crystal & symmetry & case & measured & theory & remark & result \\
\hline
Pt$_{2}$NiSi$_{6}$ & P$\bar{3}$m1 & - & - & DFT (PBE) & - & mean atomic volume 15.5 Å^3/atom \\
NaCl-type SnSe & - & - & volume = 27.27 Å³/atom (diffraction) & SevenNet-l3i5 (machine-learned potential) & - & mean atomic volume 27.8 Å^3/atom \\
Au$_{2}$ClI & P4mm & - & - & PBE+D3(BJ) & - & mean atomic volume 25.1 Å^3/atom \\
GeBiSbS$_{4}$ & I$\bar{4}$m2 & - & - & DFT (PBEsol) & - & density ρ 5.412 g/cm³; mean nearest-neighbour (NN) spacing 2.679 Å; unit cell dimension a 5.482 Å; length of lattice vector c 10.86 Å; mean radius of the first coordination shell around the sulfur site 2.731 Å \\
CdSn2ZnO4 & P4mm & - & - & SevenNet-0+D3(BJ) (machine-learned potential) & without LO-TO splitting & highest Γ-point phonon frequency 522 cm-1 \\
GaAl & P$\bar{3}$m1 & - & - & BLYP & - & mean density of states in a window of roughly ±0.2 eV centred on E$_{F}$ 0.403 states/eV per atom \\
TaSnPtS6 & P3m1 & at 1 GPa & - & rev-vdW-DF2 & - & unit cell dimension a 3.527 Å; length of lattice vector c 16.57 Å; density ρ 6.391 g/cm³; mean nearest-neighbour (NN) spacing 2.482 Å; minimum first-shell distance around Sn 2.550 Å; largest Sn–ligand distance in the first coordination shell 2.551 Å \\
LaFeO$_{3}$ perovskite & Pnma & - & ordered moment = 3.77 μB (powder, for Fe, time-of-flight neutron diffraction) & DFT (PBE) & not the ground state & mean density of states in a window of roughly ±0.4 eV centred on E$_{F}$ 0.550 states/eV per atom; spin polarisation in the vicinity of the Fermi level -55.91 %; largest single-site spin moment (m$_{max}$) 2.905 Bohr magnetons \\
Pb$_{2}$TiO$_{4}$ & I4/mmm & - & - & DFT (PBEsol) & without LO-TO splitting & highest Γ-point phonon frequency 508 cm-1 \\
SnGe$_{3}$Se$_{4}$ & Pm & +1.5% uniaxial deformation along [010], cell otherwise fixed & - & HSE06@PBE & - & theoretical lowest direct bandgap 1.288 eV \\
NiC$_{3}$P$_{4}$ & I$\bar{4}$2m & - & - & MACE-MPA-0 (machine-learned potential) & - & minimum optical phonon frequency ω$_{min}$ at the Γ point (imaginary modes negative) 138.2 cm-1 \\
WTi$_{3}$Se$_{5}$TeS$_{2}$ & P3m1 & sheared by +4.5% between the [1$\bar{1}$00] and [0001] axes & - & r2SCAN+rVV10 & - & mean density of states in a window of roughly ±0.4 eV centred on E$_{F}$ 0.294 states/eV per atom \\
Sr$_{2}$MnNiO$_{6}$ & P4/mmm & - & - & HSEsol & doubtful & magnetic moment 0.37 Bohr magnetons per atom \\
GaAlSb$_{2}$ & R3m & - & - & DFT-LDA & - & compression modulus 56 GPa \\
TiSnS$_{2}$Se$_{2}$ & P3m1 & - & - & rSCAN & doubtful: it includes the strain energy of another functional's geometry & E$_{form}$ -0.89 eV/atom \\
BaFe$_{2}$HfO$_{6}$ & P4/mmm & - & - & DFT (PBEsol) & - & mean density of states in a window of roughly ±0.2 eV centred on E$_{F}$ 0.521 states/eV per atom; spin polarisation in the vicinity of the Fermi level -50.67 %; largest single-site spin moment (m$_{max}$) 1.778 Bohr magnetons \\
rock-salt InAs & Fm-3m & +1.6% biaxial strain in the (111) plane & unstrained InAs (F-43m): volume = 27.79 Å³/atom (diffraction) & SCAN & - & mean atomic volume 23.1 Å^3/atom \\
HfZrTi$_{2}$O$_{8}$ & Cm & uniaxially strained by -1% along [010] & - & PET-OMAD-S (machine-learned potential) & - & strain-induced change in total energy 0.842 meV per atom; uniaxial stress (tension positive) -2.070 GPa \\
GeHf$_{2}$O$_{6}$ & C2 & - & - & MACE-MPA-0 (machine-learned potential) & without LO-TO splitting & highest Γ-point phonon frequency 866 cm-1 \\
KAsTe$_{2}$ & P4/mbm & - & - & DFT-LDA & - & mean density of states in a window of roughly ±0.2 eV centred on E$_{F}$ 0.685 states/eV per atom \\
BaMnGe$_{2}$O$_{7}$ & Cmcm & - & - & PBE+U & - & E$_{form}$ -2.17 eV/atom \\
Ba$_{2}$TiTaO$_{6}$ & P4/mmm & uniaxially strained by +2.4% along [001] & - & DFT (PBEsol) & - & mean density of states in a window of roughly ±0.2 eV centred on E$_{F}$ 0.227 states/eV per atom; strain-induced change in total energy 5.662 meV per atom; uniaxial stress (tension positive) 5.798 GPa \\
cubic SrTiO$_{3}$ & Pm$\bar{3}$m & uniaxially strained by -1.2% along [110] & unstrained SrTiO3 (Pm-3m): band gap = 3.2 eV (powder, photoelectrochemical photocurrent spectrum) & HSE06 hybrid DFT & - & theoretical band gap 3.29 eV \\
AuNiSn$_{2}$ & P$\bar{6}$m2 & biaxially strained by -2.4% in the (0001) plane & - & MACE-MPA-0 (machine-learned potential) & - & strain-induced change in total energy 8.989 meV per atom; average in-plane stress (tensile positive) -2.785 GPa \\